ordered ZrS1.5Te0.5 in Pmn21, orthorhombic | rVV10 | calculated bandgap energy: 0.00 eV
ε-In2S3, under biaxial strain of -3% in the (11-20) plane, other dimensions fixed | HSE06 (remark: without LO-TO splitting) | highest optical phonon frequency at Γ: 382 1/cm [expt.: unstrained In2S3 (beta, I41/amd): highest zone-centre phonon 368 cm⁻¹ (300 K, Raman)]
Al3As2Sb in I-4m2, tetragonal | r2SCAN (remark: without LO-TO splitting) | highest optical phonon frequency at Γ: 375 1/cm
ZnCaNa2F6 in Fm-3m, cubic | r2SCAN (remark: doubtful) | directional harmonic mean hole mass ⟨1/mh*⟩⁻¹: 2.079 m_e
Ge4S5Te3 in P3m1 | LDA | mean atomic volume: 21.3 Å³/atom
AlB2N3 in Cmc21, +1% biaxial strain in the (001) plane | HSE06 | calculated minimum direct band gap: 5.905 eV
AuAgBa2Sb2 in Pc, monoclinic, -0.5% [100] uniaxial strain | r2SCAN (remark: without LO-TO splitting) | highest optical phonon frequency at Γ: 158 1/cm
Sn4Cr in Im-3m, cubic | r2SCAN | average DOS within approximately ±0.2 eV of the Fermi level: 0.491 states/eV per atom | spin polarisation near the Fermi level: 44.80 % | highest spin moment of any atom: 3.216 μ_B
Ti3Si4C7 in R3m, rhombohedral, ε_biax = +1% in the (10-10) plane | PBEsol | mean atomic volume: 11.5 Å³/atom
AuAgNb10 in C2/m, monoclinic | PBEsol | average DOS within approximately ±0.4 eV of the Fermi level: 0.973 states/eV per atom | Voigt–Reuss–Hill shear modulus: 56.12 GPa | Young's modulus E in the Hill approximation: 153.1 GPa | Poisson's ratio (Voigt–Reuss–Hill average): 0.364 | longitudinal sound speed in the polycrystalline material: 5.167 km/s | isotropic aggregate VS: 2.392 km/s
NaGeSb in R3m | SevenNet-l3i5+D3(BJ) (machine-learned potential) (remark: doubtful: it relaxed to a cell whose proportions differ from the given one's by over 8%) | single-crystal elastic constant C44: 11.54 GPa | Poisson's ratio (Voigt–Reuss–Hill average): 0.300 | longitudinal sound speed in the polycrystalline material: 3.033 km/s | isotropic aggregate VS: 1.622 km/s | elastic-constant Debye temperature TD: 180.0 K
β-BeO | GW (G0W0@r2SCAN) | E_onset (α = 10 μm⁻¹): 10.72 eV | reflectivity R(λ = 589 nm): 5.316 % | refractive index at a wavelength of 589 nm: 1.599 | Im(ñ) at 589 nm: 0.000 | refractive index at a wavelength of 193 nm: 1.675 | Im(ñ) at 193 nm: 0.000 [expt.: BeO (hexagonal, P63mc): refractive index 1.719 (293 K)]
W2GeSi3 in P4/nmm | PBEsol | bulk modulus: 222 GPa
Co2ZrCa in P4/mmm, tetragonal | HSE12 (remark: doubtful) | average DOS within approximately ±0.2 eV of the Fermi level: 0.485 states/eV per atom
RbKTl2Br2Cl2 in P2/m | PET-MAD-S 1.6 (machine-learned potential) | Voigt–Reuss–Hill shear modulus: 7.27 GPa | Young's modulus E in the Hill approximation: 19.09 GPa | highest phonon frequency at q = 0 for the cell used in the calculation: 132.0 1/cm | ΔH_mix relative to RbKTl2Cl4 (P2/m) and RbKTl2Br4 (P2/m): 10.67 meV/atom | Poisson's ratio (Voigt–Reuss–Hill average): 0.313 | longitudinal sound speed in the polycrystalline material: 2.464 km/s
Rh2FeTi3 in P4/mmm, tetragonal, in the Zr3FeRh2 lattice | WC | average DOS within approximately ±0.2 eV of the Fermi level: 1.101 states/eV per atom | spin polarisation near the Fermi level: 13.21 % | highest spin moment of any atom: 1.679 μ_B
SnZn2Se4 in I-4, tetragonal, at a pressure of 1.5 GPa | r2SCAN | calculated minimum direct band gap: 1.308 eV
AlGa2B2N5 in R3m, rhombohedral | HSE06 | formation energy from the elements: -0.65 eV per atom
AlPtRhMn in F-43m, cubic | PET-OMat-S (machine-learned potential) (remark: without LO-TO splitting) | highest optical phonon frequency at Γ: 269 1/cm
BC8 Si | LDA | mean atomic volume: 17.8 Å³/atom [expt.: volume 18.26 Å³/atom (diffraction)]
CdZnBeS2Se in P21, monoclinic | SG4 | effective mass of electrons: 0.19 m_e
ordered K0.5Li0.5BeP in P-3m1, trigonal | PBEsol | calculated bandgap energy: 1.36 eV
NbGeAs in P4/nmm | PBEsol | average DOS within approximately ±0.2 eV of the Fermi level: 0.303 states/eV per atom | Drude ħω_p (rms average over x, y and z): 2.423 eV | intraband plasma frequency ωp (E ∥ ab): 2.389 eV | c-axis Drude plasma frequency: 2.488 eV | product of resistivity and electron mean free path, averaged over directions: 33.41 10⁻¹⁶ Ω m² | basal-plane ρλ: 31.50 10⁻¹⁶ Ω m²
InZnScLu in I4/mmm, tetragonal, ε_biax = -3% in the (110) plane | r2SCAN | mean atomic volume: 21.0 Å³/atom
CuAuCs2Se2 in C2/m, monoclinic | SevenNet-0 (machine-learned potential) | bulk modulus: 13 GPa
GaVF6 in R-3, rhombohedral, ε_biax = +1.5% in the (0001) plane | TM | total magnetic moment per atom: 0.25 Bohr magnetons per atom
AlN in P42/mnm, tetragonal, ε_biax = +1% in the (110) plane | r2SCAN | mean atomic volume: 11.0 Å³/atom [expt.: unstrained AlN (P63mc): volume 10.43 Å³/atom (diffraction)]
NiPtMo2 in Cmmm, orthorhombic | PBEsol | bulk modulus: 282 GPa
Ca3GeO in Imma, orthorhombic, ε_biax = +2.25% in the (001) plane | HSE06 | mean atomic volume: 21.8 Å³/atom [expt.: unstrained Ca3GeO (Pm-3m): volume 21.14 Å³/atom (diffraction)]
AlAsO4 in I-4, +1% biaxial strain in the (001) plane | r2SCAN | E(ε) − E(0): 0.084 meV/atom | ⟨σ∥⟩ (tension positive): 0.331 GPa
Na2In2SeTe3 in C2 | optPBE-vdW | directional harmonic mean hole mass ⟨1/mh*⟩⁻¹: 0.428 m_e | Voigt–Reuss–Hill shear modulus: 5.78 GPa | Young's modulus E in the Hill approximation: 15.90 GPa | Poisson's ratio (Voigt–Reuss–Hill average): 0.374 | longitudinal sound speed in the polycrystalline material: 2.647 km/s
Pt3RhHf2 in P4mm, tetragonal | HISS | bulk modulus: 206 GPa